First-principles data

[HSE06] ZrTiTe₃ in P1̄, point defect Br_Te (4-fold site), 1 in 18: DOS near EF (about ±0.4 eV) = 0.468 states/eV per atom
[PBEsol] MnPd₄Ni₄ in I4/mmm: mass density = 10.49 g/cm³, ⟨dNN⟩ = 2.522 angstrom, lattice constant a = 7.804 angstrom, unit-cell parameter c = 3.717 angstrom, mean interatomic distance between nickel and its 12 nearest neighbouring atoms = 2.596 angstrom
[PBEsol] Zr₄C₂SbS in P6̄m2, point defect Sc_Zr (site 1 of 2), 1 in 16: DOS near EF (about ±0.4 eV) = 0.379 states/eV per atom
[r²SCAN+D3(BJ)] Sc₆AsP₂Sb₃ in C2/m, point defect Sb_P (q = 0), 36-atom cell, from the pure elements (remark: doubtful: it includes the strain energy of another functional's geometry): ΔEf = 1.25 eV
[r²SCAN+SOC] V₃P in Pm3̄n, point defect As_P, 1 in 8: DOS near EF (about ±0.4 eV) = 0.725 states/eV per atom
[r2SCAN] YHfCoAs2 in P63mc: lattice constant a = 4.037 angstrom, unit-cell parameter c = 13.25 angstrom
[HSE06] calcium thiosilicate in Fddd, (001) surface, 11.2 Å film: electron affinity χ = 2.94 eV
[AM05] Cu₂AlS₃ in Cm: DOS near EF (about ±0.4 eV) = 0.535 states/eV per atom
[r2SCAN] RhPd₄Zn₅ in P4/mmm, point defect Al_Zn (site 1 of 3), 1 in 20: DOS near EF (about ±0.4 eV) = 0.272 states/eV per atom
[r²SCAN+D3(BJ)] ZrSn₃Se₈ in P2/m, freestanding sheet, 1 layer: ionization potential (IP) = 6.38 eV
[PET-OMat-S (machine-learned potential)] HfTa₃WC₅ in I4mm: lowest optical phonon frequency at Γ (imaginary shown as negative) = 74.60 cm-1
[PBEsol] MgZn6Te7 in R3m, Ga substituting for Zn (site 5 of 6), 1 in 18 (remark: doubtful: it relaxed to a cell whose proportions differ from the given one's by over 8%): substitutional energy = 1.04 eV
[r2SCAN] WTiSiGe3 in C2, neutral Si-on-Ge antisite (next to 7 Ge, 2 Si, 2 Ti and 3 W), 36-atom cell: DOS near EF (about ±0.4 eV) = 0.354 states/eV per atom
[r2SCAN] D03 Cu₃Al, point defect Pd_Al, 25% Pd: DOS near EF (about ±0.4 eV) = 0.299 states/eV per atom
[PBEsol] LaRh2Zn3 in P6/mmm, Pt substituting for Rh, 1 in 12: lattice constant a = 5.362 angstrom, unit-cell parameter c = 4.117 angstrom, average distance from the dopant site to its 6 nearest neighbors = 2.591 angstrom, atomic volume change ΔΩ/Ω0 = 0.406 %
[r2SCAN] InGa₄Al₂As₇ in R3m, point defect V_Ga (q = 0) (site 3 of 4), 42-atom cell (remark: doubtful): net spin magnetic moment per cell = 0.250 μ_B, maximum site-projected spin moment = 0.052 μ_B
[PET-OMat-S (machine-learned potential)] β-cobalt: V/N = 10.9 A^3/atom; vs measured: volume 11.17 Å³/atom (diffraction)
[PBEsol] Hf2Sn2S7Se in Pm, neutral S vacancy (site 6 of 7), 24-atom cell, from the pure elements (remark: doubtful: it includes the strain energy of another functional's geometry): ΔEf = 1.69 eV
[r2SCAN] Sn₃Ge₄ in C2/m: formation enthalpy = 0.04 eV atom⁻¹
[r²SCAN+SOC] LaZn₂GaGe in Imm2, (010) surface, 8.6 Å film (remark: doubtful): DOS near EF (about ±0.2 eV) = 0.475 states/eV per atom
[HSE06] BaCoSe2O8 in R-3, S substituting for O (4-fold site), 1 in 24: theoretical largest Eg near the Fermi energy = 4.266 eV, theoretical ε(lowest unoccupied) − ε(highest occupied) = 4.266 eV, net spin magnetic moment per cell = 9 μ_B, maximum site-projected spin moment = 2.729 μ_B
[PBEsol] Cd₄Hg₆Se₄Te₅S in Pm: V/N = 31.1 A^3/atom
[PBEsol] lutetium pyrosilicate in P4₃2₁2: formation enthalpy = -3.27 eV atom⁻¹
[r2SCAN] Mo2Ge3 in C2/m: minimum interatomic distance = 2.448 angstrom
[BLYP] LaTa₂Ir₂ in I4/mmm: DOS near EF (about ±0.4 eV) = 0.617 states/eV per atom
[r2SCAN] Ge₁₀Si₅C in Pm, point defect In_Ge (site 3 of 10), 1 in 20: substitutional energy = 0.71 eV
[HSE06] SnPSe₃ in P2₁/c, point defect Te_Se (site 2 of 3), 1 in 24: theoretical largest Eg near the Fermi energy = 2.246 eV, theoretical ε(lowest unoccupied) − ε(highest occupied) = 2.246 eV; vs measured: undoped SnPSe3 (P21/c): band gap 1.73 eV (single crystal)
[MACE-MPA-0 (machine-learned potential)] LaIrAl₃ in I4mm, (100) surface, 6.4 Å film: specific surface energy = 1.22 J/m^2
[r2SCAN] TlCuHfSe3 in Cmcm, neutral Tl vacancy, 36-atom cell: average outward displacement of the defect's nearest neighbors = -0.021 angstrom, maximum displacement of a host atom from its unrelaxed position = 0.150 angstrom
[HSE06] VHf₄TaC₆ in P1, neutral vanadium-on-Hf antisite defect (site 3 of 4), 36-atom cell: DOS near EF (about ±0.4 eV) = 0.246 states/eV per atom
[LDA] MgScAu in P-62m, Ag substituting for Au (next to 3 Mg and 6 Sc), 1 in 9: DOS near EF (about ±0.4 eV) = 0.853 states/eV per atom
[HISS] Li2ZrF6 in P-31m, (11-20) surface, 10.0 Å film (remark: doubtful: it includes the strain energy of another functional's geometry): specific surface energy = 0.73 J/m^2